1. Cu5IrTaTi3 (Amm2), under 8 GPa pressure: DFT-LDA mean density of states in a window of roughly ±0.2 eV centred on EF 0.545 states/eV per atom
2. AsBrCaSr (P4/mmm): WC lowest zone-center optical phonon frequency (negative if imaginary) 49.51 1/cm
3. ReSe3TeW (P3m1): rev-vdW-DF2 total magnetic moment per atom 0.05 Bohr magnetons per atom
4. BeLu2P2S (P-6m2): DFT (PBE) hole effective mass (harmonic mean over directions) 0.398 mₑ
5. MgZn3O4 (Cc): PW91 (remark: doubtful: it includes the strain energy of another functional's geometry) ΔEf -1.78 eV per atom
6. MgO2Zn (R-3m), -1.2% axial strain in the [0001] direction: r2SCAN meta-GGA computed band gap 3.15 eV [experimental value: Mg0.5Zn0.5O (alloy): band gap = 4.5 eV (film)]
7. BrMnN (P-6m2), using the ReNBr cell parameters: HSE06 hybrid DFT total magnetic moment per atom 1.33 Bohr magnetons per atom
8. GaInS2 (P4/mmm): DFT-LDA mean density of states in a window of roughly ±0.2 eV centred on EF 0.352 states/eV per atom, G_Hill 28.63 GPa, Hill-averaged Young's modulus 76.38 GPa, c11 114.0 GPa, c12 68.09 GPa, c13 48.32 GPa
9. CoMnNiPt (Pmmm), under biaxial strain of +3% in the (001) plane: DFT (PBEsol) (remark: doubtful) εzz (z normal to the (001) plane) -2.352 %
10. BiGeSbSe4 (I-4m2): DFT (PBE) average volume per atom 28.1 Å3/atom
11. monoclinic indium monoselenide, under 0.5 GPa pressure: PET-OMat-S+D3(BJ) (machine-learned potential) (remark: without LO-TO splitting) highest Γ-point phonon frequency 210 1/cm [experimental value: InSe (γ (3R), R3m) at ambient pressure: highest zone-centre phonon = 225 cm⁻¹ (single crystal, A1 nonpolar mode, Raman scattering)]
12. Ge7Sn (P3m1), +3% biaxial strain in the (0001) plane: HSE03 (remark: doubtful: the step to a band edge, which was taken from another method's bands, may not hold here) computed band gap 0.00 eV [experimental value: Ge7Sn (alloy, Fd-3m): band gap = 0.44 eV (film, 295 K, micro-photoluminescence peak of the direct band-edge emission)]
13. hcp copper: r2SCAN meta-GGA mean density of states in a window of roughly ±0.2 eV centred on EF 0.299 states/eV per atom
14. GePbCSn (R3m): DFT-LDA mean density of states in a window of roughly ±0.2 eV centred on EF 0.212 states/eV per atom, avg. Fermi velocity vF 5.000 10⁵ m/s, G_Hill 37.57 GPa, Hill-averaged Young's modulus 95.71 GPa, c11 121.2 GPa, c12 50.65 GPa
15. ClInNaP (P-6m2): SevenNet-0 (machine-learned potential) average volume per atom 32.1 Å3/atom
16. orthorhombic perovskite barium titanate, under biaxial strain of +3.6% in the (001) plane: DFT (PBEsol) computed minimum direct band gap 2.320 eV [experimental value: unstrained BaTiO3 (tetragonal, P4mm): smallest direct gap = 3.05 eV (single crystal, 298 K, from k^2 extrapolation, optical absorption edge)]
17. As4Ga2In4NP (C222): DFT (PBE) a 5.804 angstrom, b lattice parameter 17.42 angstrom, cell parameter along the c axis 5.803 angstrom, ρ_calc 5.340 g/cm3, ⟨dNN⟩ 2.397 angstrom
18. germanium dioxide (GeO2) (I41/amd): DFT (PBE) total energy with respect to the C2/c structure -27.39 meV per atom
19. spinel magnesium orthosilicate: PBE+D3(BJ) average volume per atom 9.6 Å3/atom [experimental value: volume = 9.36 Å³/atom (diffraction)]
20. Ba2InSbO6 (R-3): DFT (PBE) ΔEf -2.10 eV per atom
21. Co3Ni5Si8 (Pm): LAK computed band gap 0.00 eV
22. AlInN2 (P3m1), under 1.5 GPa pressure: r2SCAN meta-GGA average volume per atom 12.8 Å3/atom
23. AlInO3 (P63/mmc), (10-10) biaxial strain, ε∥ = +2%, ε⊥ = 0: DFT (PBE) strain-induced change in total energy 11.10 meV per atom, ⟨σ∥⟩ (tension positive) 7.568 GPa
24. MoTi (C2/m): DFT-LDA a 9.925 angstrom, b lattice parameter 3.094 angstrom, cell parameter along the c axis 6.331 angstrom, ρ_calc 7.879 g/cm3, ⟨dNN⟩ 2.634 angstrom, lattice angle β of the conventional cell 110.7 deg